DFT results

Ba2TiPbO6 (P4mm, #99) | DFT (PBEsol) | volume 14.4 Å³ per atom
Sn3Bi2 (Pn-3m, #224), at a pressure of 1 GPa | DFT (PBEsol) | volume 36.5 Å³ per atom
HfZr2WI12 (R-3m, #166) | r2SCAN meta-GGA (remark: doubtful: it includes the strain energy of another functional's geometry) | formation enthalpy -0.63 eV/atom
LiIn3 (Pm-3m, #221) | DFT (PBEsol) | isotropic shear modulus μ (Hill approximation) 13.26 GPa | Young's modulus (Voigt–Reuss–Hill average) 35.88 GPa | second-order elastic constant C11 60.25 GPa | second-order elastic constant C12 31.09 GPa | second-order elastic constant C44 12.44 GPa | Poisson's ratio (Voigt–Reuss–Hill average) 0.353
Ba3TiO5 (I4/mcm) | B3LYP | calculated minimum direct energy gap 4.488 eV
Ge9Si (R3m), -1.2% biaxial strain in the (0001) plane | GFN1-xTB (tight binding) | strain energy 3.123 meV atom⁻¹ | avg. in-plane stress (+ = tension) -1.757 GPa
ordered Hg0.5Zn0.5SnO3 (R3, #146), under biaxial strain of -1.2% in the (0001) plane | optB88-vdW | hole eff. mass (directional harmonic avg.) 2.318 m0 | strain energy 3.316 meV atom⁻¹ | avg. in-plane stress (+ = tension) -3.595 GPa
Ga2Ge4O11 (P-1) | MACE-MPA-0+D3(BJ) (machine-learned potential) (remark: without LO-TO splitting) | ω_max(Γ) 919 cm-1
AgCl (P63mc) | DFT (PBEsol) | density ρ 4.680 g/cc | average nearest-neighbor distance 2.541 Å | a 4.195 Å | c lattice constant 6.675 Å | average of the 4 shortest interatomic distances from the Cl site 2.548 Å; vs expt.: AgCl (face centered cubic, Fm-3m): density 5.56 g/cm³
Pd | GFN1-xTB (tight binding) | volume 15.8 Å³ per atom; vs expt.: volume 14.75 Å³/atom (diffraction)
CdHg4Se5 (Imm2) | PBE0 | calculated minimum direct energy gap 0.585 eV
ordered Hf1.5Zr0.5TaN3 (C2, #5), ε_[001] = +1.2%, uniaxial | PET-OMAD-S (machine-learned potential) | strain energy 1.623 meV atom⁻¹ | uniaxial stress σ (positive in tension) 3.922 GPa